First-principles data

1. tetragonal OSTh (P4/nmm, no. 129): HSE06, corrected for spin-orbit coupling calculated least direct gap 1.85 eV; vs expt.: optical gap = 2.22 eV (at an unstated temperature, by optical absorption, on a single crystal)
2. L10 IrNb, based on the r2SCAN crystal structure: RPA bulk modulus 277 GPa; vs expt.: bulk modulus = 301 GPa (CuAu type)
3. B2 GaNi (Pm-3m, no. 221): B3LYP lattice constant a 2.927 Å; vs expt.: a = 2.879 Å (β, CsCl type)
4. AsGa, based on the r2SCAN crystal structure: G0W0 from r²SCAN calculated least direct gap 1.45 eV; vs expt.: band gap = 1.43 eV (zincblende)
5. cubic Ag3O4P, based on the r2SCAN crystal structure: TASK calculated band gap 1.4 eV
6. ceria (CeO2): BLYP lattice constant a 5.536 Å; vs expt.: a = 5.408 Å (polycrystal, X-ray diffraction)
7. orthorhombic SSn (Pnma, no. 62): revPBE+D3 (remark: of the electrons alone, at long wavelengths) refractive index 4.26, birefringence 0.473; vs expt.: SSn (Pnma): refractive index = 3.6 (single crystal, doped, infrared reflectivity)
8. NaCl-type LaN: BEEF-vdW, with its ensemble's spread formation energy -1.3 eV/atom; vs expt.: formation enthalpy = -302 kJ/mol (rock salt)